1. rhombohedral V₂Al₃As₃ (space group R32, rhombohedral): DFT (PBEsol) density ρ 5.528 g/cc, average nearest-neighbor distance ⟨d_NN⟩ 2.543 Å, a-axis lattice constant 6.843 Å, c lattice constant 9.057 Å, ⟨d⟩ from the Al site to its 14 NNs 2.893 Å
2. A15 Ta₃Si (space group Pm-3n, cubic), [110] axis strained uniaxially by -1.5%: DFT (PBE) density ρ 14.14 g/cc, average nearest-neighbor distance ⟨d_NN⟩ 2.626 Å, shortest center-to-vertex distance in the Ta coordination polyhedron 2.547 Å, largest Ta–ligand distance in the first coordination shell 3.160 Å, average transverse strain 0.535 %; vs measured: unstrained Ta3Si (PTi3 type, P42/n): density = 14.11 g/cm³
3. beta-silicon nitride: DFT (PBEsol) density ρ 3.177 g/cc, average nearest-neighbor distance ⟨d_NN⟩ 1.737 Å, a-axis lattice constant 7.627 Å, c lattice constant 2.911 Å, closest interatomic contact involving silicon 1.734 Å; vs measured: density = 3.2 g/cm³ (β), a = 7.608, c = 2.911 Å (β)
4. orthorhombic In₅Th₃ (space group Cmcm, orthorhombic): DFT (r2SCAN) density ρ 9.492 g/cc, average nearest-neighbor distance ⟨d_NN⟩ 3.094 Å, a-axis lattice constant 10.30 Å, length of lattice vector b 8.288 Å, c lattice constant 10.41 Å, mean distance between the In site and its first-shell neighbors 3.291 Å
5. CoAl2O4 (space group Fd-3m): DFT (PBE) density ρ 4.316 g/cc, average nearest-neighbor distance ⟨d_NN⟩ 1.937 Å, a-axis lattice constant 8.166 Å, ⟨d⟩ from the Al site to its 6 NNs 1.932 Å; vs measured: density = 4.37 g/cm³ (293 K), a = 8.06 Å (spinel)
6. LiMgAs (space group F-43m), +0.75% uniaxial strain along [001]: DFT (PBE) density ρ 2.940 g/cc, average nearest-neighbor distance ⟨d_NN⟩ 2.690 Å, shortest center-to-vertex distance in the Li coordination polyhedron 2.690 Å, largest Li–ligand distance in the first coordination shell 2.690 Å, average transverse strain -0.149 %
7. hexagonal ReNbS₄ (space group P-6m2, hexagonal): rev-vdW-DF2 density ρ 6.155 g/cc, average nearest-neighbor distance ⟨d_NN⟩ 2.436 Å, a-axis lattice constant 3.280 Å, c lattice constant 11.80 Å, ⟨d⟩ from the Nb site to its 6 NNs 2.467 Å
8. orthorhombic VTa₃Se₁₀ (space group Pmm2, orthorhombic): DFT (PBE) density ρ 6.317 g/cc, average nearest-neighbor distance ⟨d_NN⟩ 2.461 Å, a-axis lattice constant 4.854 Å, length of lattice vector b 9.395 Å, c lattice constant 7.975 Å, mean distance between the Se site and its first-shell neighbors 2.527 Å
9. fcc copper: DFT (PBEsol) density ρ 9.336 g/cc, average nearest-neighbor distance ⟨d_NN⟩ 2.519 Å, a-axis lattice constant 3.562 Å, ⟨d⟩ from the Cu site to its 12 NNs 2.519 Å; vs measured: density = 8.93 g/cm³ (wire), a = 3.615 Å (face-centered cubic, 300 K)
10. PbGe15 (space group P3m1): DFT (PBEsol) density ρ 5.625 g/cc, average nearest-neighbor distance ⟨d_NN⟩ 2.475 Å, a-axis lattice constant 4.058 Å, c lattice constant 26.84 Å, ⟨d⟩ from the Pb site to its 4 NNs 2.655 Å
11. tetragonal TiZrHf₂Se₈ (space group I-42m, tetragonal): DFT (PBEsol) density ρ 6.827 g/cc, average nearest-neighbor distance ⟨d_NN⟩ 2.552 Å, a-axis lattice constant 6.412 Å, c lattice constant 13.35 Å, mean distance between the Se site and its first-shell neighbors 2.612 Å
12. monoclinic ordered InP₀.₅As₀.₅ (space group Pm, monoclinic), 56% unlike-species pairs, Pm ordering: DFT (PBEsol) density ρ 5.235 g/cc, average nearest-neighbor distance ⟨d_NN⟩ 2.565 Å, a-axis lattice constant 7.311 Å, length of lattice vector b 4.225 Å, c lattice constant 10.34 Å, conventional unit cell angle β 90.06 deg